As measured, Ba(OH)2 (P21/c) has a density of 4.495 g/cm³ (monoclinic). When β-barium dihydroxide is calculated with r2SCAN meta-GGA, the shear modulus is 21.8 GPa, the Young's modulus is 56.7 GPa, the Poisson ratio is 0.30, the density is 4.58 g/cm³, the hydrostatic bulk modulus is 47.1 GPa and the universal anisotropy index is 0.19.

We ran r²SCAN+rVV10 on CaLaS4Sr2 [P2/m, no. 10] and found that its shear modulus is 40.2 GPa, its Young's modulus is 99.7 GPa, its Poisson ratio is 0.24, its density is 3.93 g/cm³, its hydrostatic bulk modulus is 64.1 GPa and its universal anisotropy index is 0.89.

As measured, Al2O5Si (P-1) has a shear modulus of 96.6 GPa (kyanite, 298 K), a Poisson's ratio of 0.241 (polycrystal, 97.6% dense, ultrasonic Vp/Vs at 0.2 GPa), a density of 3.6 g/cm³ (kyanite, specific gravity) and a bulk modulus of 193 GPa (kyanite, isothermal, K' fixed at 4). As measured, Al2O5Si (sillimanite, Pnma) has a Young's modulus of 235.9 GPa. We ran r2SCAN meta-GGA on kyanite (Al2O5Si) and found that its shear modulus is 134 GPa, its Young's modulus is 327 GPa, its Poisson ratio is 0.22, its density is 3.67 g/cm³, its hydrostatic bulk modulus is 191 GPa and its universal anisotropy index is 0.32.

When AlWZr [Imma, no. 74] is calculated with r2SCAN meta-GGA, the shear modulus is 88.0 GPa, the Young's modulus is 224 GPa, the Poisson ratio is 0.28, the density is 9.31 g/cm³, the hydrostatic bulk modulus is 167 GPa and the universal anisotropy index is 0.16.

When GaS2Sn [I4/mcm, no. 140] is calculated with r2SCAN meta-GGA, the shear modulus is 13.3 GPa, the Young's modulus is 36.1 GPa, the Poisson ratio is 0.36, the density is 4.36 g/cm³, the hydrostatic bulk modulus is 41.4 GPa and the universal anisotropy index is 3.9.

When As3Rh4Sb [Pm, no. 6] is calculated with r2SCAN meta-GGA, the shear modulus is 62.0 GPa, the Young's modulus is 165 GPa, the Poisson ratio is 0.33, the density is 9.59 g/cm³, the hydrostatic bulk modulus is 159 GPa and the universal anisotropy index is 0.26.

When Pt9SnY2 [P4/mmm, no. 123] is calculated with r2SCAN meta-GGA, the shear modulus is 71.5 GPa, the Young's modulus is 191 GPa, the Poisson ratio is 0.34, the density is 16.8 g/cm³, the hydrostatic bulk modulus is 197 GPa and the universal anisotropy index is 0.34.

When Bi4MnTe7 [C2/m, no. 12] is calculated with r²SCAN+rVV10, the shear modulus is 16.9 GPa, the Young's modulus is 43.2 GPa, the Poisson ratio is 0.28, the density is 7.36 g/cm³, the hydrostatic bulk modulus is 31.8 GPa and the universal anisotropy index is 1.1.

When B3CsO9Zn4 [P2/c, no. 13] is calculated with r2SCAN meta-GGA, the shear modulus is 27.1 GPa, the Young's modulus is 72.2 GPa, the Poisson ratio is 0.33, the density is 4.26 g/cm³, the hydrostatic bulk modulus is 62.1 GPa and the universal anisotropy index is 1.8.

Experiment gives Ni2Si2Th (I4/mmm) a density of 8.49 g/cm³ (ThCr2Si2 type, X-ray density, X-ray diffraction). When Ni2Si2Th [I4/mmm, no. 139] is calculated with r2SCAN meta-GGA, the shear modulus is 82.0 GPa, the Young's modulus is 210 GPa, the Poisson ratio is 0.28, the density is 8.54 g/cm³, the hydrostatic bulk modulus is 160 GPa and the universal anisotropy index is 0.05.

When Ni4Sr3Zn2 [C2/m, no. 12] is calculated with r2SCAN meta-GGA, the shear modulus is 24.0 GPa, the Young's modulus is 62.1 GPa, the Poisson ratio is 0.30, the density is 5.65 g/cm³, the hydrostatic bulk modulus is 48.8 GPa and the universal anisotropy index is 1.3.

When YFeAl4 [Pmma] is calculated with r2SCAN meta-GGA, the shear modulus is 68.7 GPa, the Young's modulus is 165 GPa, the Poisson ratio is 0.20, the density is 4.08 g/cm³, the hydrostatic bulk modulus is 92.5 GPa and the universal anisotropy index is 0.37.

We ran r2SCAN meta-GGA on As3Ge2Mg2P [C2, no. 5] and found that its shear modulus is 30.7 GPa, its Young's modulus is 79.2 GPa, its Poisson ratio is 0.29, its density is 3.89 g/cm³, its hydrostatic bulk modulus is 62.1 GPa and its universal anisotropy index is 0.86.

We ran r²SCAN+U on BaDy2MnO5 [Pnma, no. 62] and found that its shear modulus is 67.3 GPa, its Young's modulus is 173 GPa, its Poisson ratio is 0.29, its density is 7.81 g/cm³, its hydrostatic bulk modulus is 134 GPa and its universal anisotropy index is 0.45.

We ran r²SCAN+rVV10 on KPPdS4 [P4_2/mnm, no. 136] and found that its shear modulus is 7.3 GPa, its Young's modulus is 19.4 GPa, its Poisson ratio is 0.34, its density is 2.65 g/cm³, its hydrostatic bulk modulus is 18.0 GPa and its universal anisotropy index is 5.7.

We ran r2SCAN meta-GGA on O11PbTa4 [R32, no. 155] and found that its shear modulus is 43.4 GPa, its Young's modulus is 121 GPa, its Poisson ratio is 0.39, its density is 8.84 g/cm³, its hydrostatic bulk modulus is 183 GPa and its universal anisotropy index is 12.

We ran r2SCAN meta-GGA on L21 Au2InMn and found that its shear modulus is 16.2 GPa, its Young's modulus is 46.5 GPa, its Poisson ratio is 0.43, its density is 13 g/cm³, its hydrostatic bulk modulus is 113 GPa and its universal anisotropy index is 28.

We ran r2SCAN meta-GGA on B2Co2RhY [Cmmm, no. 65] and found that its shear modulus is 127 GPa, its Young's modulus is 318 GPa, its Poisson ratio is 0.25, its density is 7.95 g/cm³, its hydrostatic bulk modulus is 210 GPa and its universal anisotropy index is 0.18.

When BaRu2Al9 [P6/mmm] is calculated with r2SCAN meta-GGA, the shear modulus is 42.6 GPa, the Young's modulus is 109 GPa, the Poisson ratio is 0.28, the density is 4.17 g/cm³, the hydrostatic bulk modulus is 83.4 GPa and the universal anisotropy index is 0.90.

When AuF10Nb [P-1, no. 2] is calculated with r²SCAN+rVV10, the shear modulus is 7.2 GPa, the Young's modulus is 18.6 GPa, the Poisson ratio is 0.28, the density is 4.63 g/cm³, the hydrostatic bulk modulus is 13.9 GPa and the universal anisotropy index is 1.4.

When BaH2O10V2Zn3 [R-3m, no. 166] is calculated with r2SCAN meta-GGA, the shear modulus is 38.5 GPa, the Young's modulus is 103 GPa, the Poisson ratio is 0.33, the density is 4.65 g/cm³, the hydrostatic bulk modulus is 101 GPa and the universal anisotropy index is 0.31.

When Nd2Si2O7 (P21/c) is measured, the density is 5.04 g/cm³ (type G (pseudo-orthorhombic, P21/n), powder, X-ray density). When Nd2Si2O7 (type A, P41) is measured, the Young's modulus is 153 GPa (ceramic, 300 K, nanoindentation). We ran r2SCAN meta-GGA on neodymium pyrosilicate (Nd2Si2O7) [P2_1/c, no. 14] and found that its shear modulus is 51.5 GPa, its Young's modulus is 134 GPa, its Poisson ratio is 0.30, its density is 5.55 g/cm³, its hydrostatic bulk modulus is 107 GPa and its universal anisotropy index is 1.9.

When Au3Sr4Zn [Pmm2, no. 25] is calculated with r2SCAN meta-GGA, the shear modulus is 16.5 GPa, the Young's modulus is 43.2 GPa, the Poisson ratio is 0.31, the density is 7.00 g/cm³, the hydrostatic bulk modulus is 37.3 GPa and the universal anisotropy index is 0.34.

When Au3GaSc4 [R-3m, no. 166] is calculated with r2SCAN meta-GGA, the shear modulus is 39.3 GPa, the Young's modulus is 105 GPa, the Poisson ratio is 0.34, the density is 9.05 g/cm³, the hydrostatic bulk modulus is 108 GPa and the universal anisotropy index is 1.0.

When CuMg2Pt3 [Cmmm, no. 65] is calculated with r2SCAN meta-GGA, the shear modulus is 69.0 GPa, the Young's modulus is 181 GPa, the Poisson ratio is 0.31, the density is 13.1 g/cm³, the hydrostatic bulk modulus is 160 GPa and the universal anisotropy index is 0.91.

We ran r2SCAN meta-GGA on Cs2O7Pa2Sr [I4/mmm, no. 139] and found that its shear modulus is 34.1 GPa, its Young's modulus is 87.5 GPa, its Poisson ratio is 0.28, its density is 6.66 g/cm³, its hydrostatic bulk modulus is 62.9 GPa and its universal anisotropy index is 1.4.

When GaGe4La4Ni2 [C2/m, no. 12] is calculated with r2SCAN meta-GGA, the shear modulus is 39.1 GPa, the Young's modulus is 100 GPa, the Poisson ratio is 0.28, the density is 7.02 g/cm³, the hydrostatic bulk modulus is 74.4 GPa and the universal anisotropy index is 0.69.

When InMgScSn [Pmmm, no. 47] is calculated with r2SCAN meta-GGA, the shear modulus is 28.9 GPa, the Young's modulus is 75.4 GPa, the Poisson ratio is 0.30, the density is 5.67 g/cm³, the hydrostatic bulk modulus is 63.0 GPa and the universal anisotropy index is 0.16.

Experiment gives EuF2 (Fm-3m) a shear modulus of 30.81 GPa (fluorite, 300 K, Hill average, ultrasonic pulse), a Poisson's ratio of 0.294 (fluorite, single crystal, 300 K, Hill average of single-crystal constants, ultrasonic pulse), a density of 6.5 g/cm³ (cubic) and a bulk modulus of 64.4 GPa (fluorite, 300 K, adiabatic, ultrasonic pulse). We ran r2SCAN meta-GGA on cubic europium difluoride and found that its shear modulus is 32.9 GPa, its Young's modulus is 86.4 GPa, its Poisson ratio is 0.31, its density is 6.44 g/cm³, its hydrostatic bulk modulus is 77.1 GPa and its universal anisotropy index is 0.01.

When In3IrMg3Pt2 [P-62m, no. 189] is calculated with r2SCAN meta-GGA, the shear modulus is 22.9 GPa, the Young's modulus is 62.5 GPa, the Poisson ratio is 0.36, the density is 9.99 g/cm³, the hydrostatic bulk modulus is 40.7 GPa and the universal anisotropy index is 12.

We ran r²SCAN+rVV10 on Bi2InTe4 [R-3m, no. 166] and found that its shear modulus is 12.9 GPa, its Young's modulus is 34.3 GPa, its Poisson ratio is 0.33, its density is 7.36 g/cm³, its hydrostatic bulk modulus is 32.9 GPa and its universal anisotropy index is 0.14.

As measured, Ni3Si (Pm-3m) has a Young's modulus of 139.3 GPa and a density of 7.91 g/cm³ (X-ray). We ran r2SCAN meta-GGA on beta1-trinickel silicide and found that its shear modulus is 117 GPa, its Young's modulus is 303 GPa, its Poisson ratio is 0.29, its density is 8.15 g/cm³, its hydrostatic bulk modulus is 241 GPa and its universal anisotropy index is 0.48.